compound; space group; case; theory; remark; result; measured
Al7InAs8; P-3m1; -; r2SCAN+D3(BJ); -; volume 18.4 Å³/atom; -
α-Bi2O3; -; -; DFT-r2SCAN; -; "shortest distance from Bi to its first shell of neighbours 2.134 Å; longest distance from Bi to its first shell of neighbours 2.809 Å"; -
MoP2; C2/m; -; MS1; -; calculated band gap 0.00 eV; MoP2 (orthorhombic Cmc21): band gap 0 eV (metallic, no gap)
CaZnC2O6; R-3; -; DFT-PBEsol; -; volume 10.6 Å³/atom; -
SrAuAs; P-6m2; P = 1.5 GPa; DFT-r2SCAN; -; volume 24.3 Å³/atom; -
Zr2OsCo; R-3m; (110) in-plane biaxial strain of -1.5%; HISS; not the ground state; net moment 0.00 μB/atom; -
Fe5Co6In; Immm; -; PBEsol+DMFT; -; "largest lasting moment of a d shell in the paramagnet 2.443 μB; largest instantaneous moment of a d shell 2.688 μB"; -
Ca2Sr2SiGe; P-4m2; -; DFT-HSE06; -; calculated smallest direct gap 0.873 eV; -